Simulation summary

As measured, AlAs (F-43m) has a band gap of 2.23 eV (4 K). According to B3LYP, cubic aluminum arsenide has a calculated energy band gap of 2.91 eV.
In experiments on ZnSe0.5Te0.5 (alloy, F-43m) at ambient pressure, the band gap is 2.12 eV. At the PBE0@PBE level, ordered ZnSe$_{0.5}$Te$_{0.5}$ in #115 (P = 6 GPa) shows a calculated energy band gap of 2.83 eV.
According to LAK, NaTiSe$_2$ in #166 has a calculated energy band gap of 0.00 eV.
According to LDA (VWN), Ti$_3$BPb in #221 has a calculated energy band gap of 0.00 eV.
According to optB88-vdW, Sc$_3$BSn in #221 (at the lattice parameters of Sc$_3$BPb) has a calculated energy band gap of 0.00 eV.
According to HSE06@PBE, rock salt barium telluride in #225 (biaxially strained by -1% in the (110) plane) has a calculated energy band gap of 2.11 eV.
In experiments on unstrained InP (F-43m), the band gap is 1.35 eV (300 K). According to vdW-DF-C09, zinc-blende InP in F-43m (-0.75% biaxial strain in the (001) plane) has a calculated energy band gap of 0.52 eV.
At the HSE06@PBE level, ordered AlAs$_{0.5}$P$_{0.5}$ in #115 shows a calculated energy band gap of 1.90 eV.
Experiment gives LaCu2Si2 (I4/mmm) a band gap of 0 eV (ThCr2Si2 type, a metal, no gap). At the PW91 level, LaCu$_2$Si$_2$ in #139 shows a calculated energy band gap of 0.00 eV.
According to HSE06@PBE, Ca$_2$PI in #166 has a calculated energy band gap of 2.43 eV.
According to r2SCAN+rVV10, copper(I) phosphide (Cu$_3$P) in #194 has a calculated energy band gap of 0.00 eV.
As measured, BaS (Fm-3m) has a band gap of 3.78 eV. According to GW (G0W0@PBE), rock salt barium sulfide has a calculated energy band gap of 3.41 eV.
According to PBE+D3(BJ), CuAu-ordered Al$_{0.5}$Ga$_{0.5}$As has a calculated energy band gap of 1.03 eV.
At the DFT-PBEsol level, In$_2$AlSb$_3$ in #119 shows a calculated energy band gap of 0.19 eV.
In the lab, unstrained CdSe (P63mc) shows a band gap of 1.7 eV (bulk). According to HSE06@PBE, wurtzite cadmium selenide in #186 (ε$_{biax}$ = -3% in the (0001) plane, all other strains zero) has a calculated energy band gap of 1.53 eV.
At the HSEsol level, LiBSiO4 in I-4 (at 15 GPa) shows a calculated energy band gap of 9.20 eV.